zirconium titanium silicide ZrTiSi4 (F222, orthorhombic), (110) surface, 4.3 Å thick film by PBE => γ_surf 1.74 J/m2
Ti2BC, (100) film, about 9 Å thick (on the ordered crystal's own axes), with Zr for the outermost Ti by r2SCAN => work function 3.09 eV
hafnium titanium silicide HfTiSi4 (F222, orthorhombic) by PBE => cell parameter a 4.935 Å, length of lattice vector b 8.451 Å, cell length c 8.773 Å, ρ_calc 6.148 g/cm^3, avg. NN distance rNN 2.597 Å, shortest interatomic distance d_min 2.579 Å
CdTeMoO6 (P-42_1m, tetragonal), freestanding sheet, 2L by r2SCAN+D3(BJ)-ATM => cleavage energy 0.48 J/m2
aluminum arsenide AlAs by HSEsol => calculated bandgap energy 2.10 eV; vs experimental value: band gap 2.1 eV (zinc blende, photoresponse of surface barrier contact)
Al-Ir compound Al2Ir (P4/mmm, tetragonal), neutral V_Ir, 24-atom supercell, Ir-rich conditions by PW91 (remark: doubtful: it includes the strain energy of another functional's geometry) => formation energy 2.50 eV
Ga2NAs (P3m1), (11-20) surface, 5.4 Å film by PBE => electron affinity (EA) 4.55 eV
Ga2Al3P4As (Cm, monoclinic), neutral V_Ga (site 1 of 2), vs. pure elements, 30 atoms/cell by PBEsol => formation energy 4.64 eV
wurtzite GaAs (P63mc), (11-20) surface, 6.0 Å film by PET-MAD-S 1.6 (machine-learned potential) => γ_surf 0.65 J/m2; vs experimental value: GaAs (F-43m): surface energy 0.76 J/m² (single crystal, (110) face, double cantilever beam)
manganese aluminum antimonide Mn2AlSb (P2_1, monoclinic), (100) surface, 9.9 Å thick film by MACE-MPA-0 (machine-learned potential) => γ_surf 0.81 J/m2
Sn2Si2CGe3 (R3m, rhombohedral), As_Ge (site 1 of 3), 1 in every 12 substituted by PBEsol => cell parameter a 3.926 Å, cell length c 38.80 Å, average distance from the dopant site to its 4 nearest neighbors 2.524 Å, change in average atomic volume 0.209 %
beta-Ge3N4, neutral H_i, 28-atom supercell, N-rich conditions by MACE-MPA-0 (machine-learned potential) => formation energy -0.22 eV